DFT results

PET-OMAD-S (machine-learned potential) run on tetragonal Al2TeSe4 [I4/m], uniaxial strain ∥ [110]: -2% finished: mean atomic volume = 24.7 Å3/atom
PET-MAD-S 1.6+D3(BJ) (machine-learned potential) run on tetragonal ordered Na0.5Li1.5S [P-4m2] finished: mean atomic volume = 16.9 Å3/atom
r²SCAN run on orthorhombic ordered AlP0.75As0.25 [Amm2], -4.5% (010) biaxial strain finished: distance from Al to its farthest first-shell neighbor = 2.410 Å, (010) out-of-plane strain = 3.224 %
HSE run on orthorhombic ordered Ta0.75Nb0.25N [Pmm2] finished: density of states within about 0.2 eV of the Fermi energy = 0.025 states/eV per atom
r²SCAN run on GaB2AlN3As [Pm] finished: mean Ga–neighbor distance (2 nearest neighbors) = 2.023 Å, mean B–neighbor distance (2 nearest neighbors) = 1.597 Å
PBEsol+DMFT run on WCo2Al3 [P4/mmm] finished: largest long-lived d-shell local moment in the paramagnetic state = 0.234 Bohr magnetons, maximum instantaneous local moment of a d shell = 1.316 Bohr magnetons, quasiparticle mass enhancement = 1.384
GGA-PBEsol run on monoclinic InAlAg2O4 [C2/m] (remark: doubtful: it relaxed to a cell whose proportions differ from the given one's by over 8%) finished: CBM effective mass = 0.37 m0
r²SCAN run on Ag2ZnSiO4 [Pc], +1% uniaxial strain along [001] finished: mean atomic volume = 13.0 Å3/atom [observed: unstrained Ag2ZnSiO4 (Pc): volume 12.98 Å³/atom (diffraction)]
DFT-LDA run on L12 Rh3Ta, uniaxial strain ∥ [001]: +2.4% finished: lowest optical phonon frequency at Γ (imaginary shown as negative) = 120.5 1/cm
r2SCAN+D3(BJ)-ATM run on monoclinic AuRbSeO2 [C2/c] finished: reciprocal of the direction-averaged inverse hole effective mass = 2.220 m0
DFT-LDA run on trigonal In4NAs3 [P3m1], at 6 GPa finished: mean atomic volume = 22.5 Å3/atom
GGA-PBEsol run on Cd2Zn4SeS5 [P1], +3% uniaxial strain along [001], other dimensions held finished: energy difference ΔE with respect to the unstrained lattice = 6.667 meV per atom, axial stress under uniaxial loading (tensile positive) = 3.276 GPa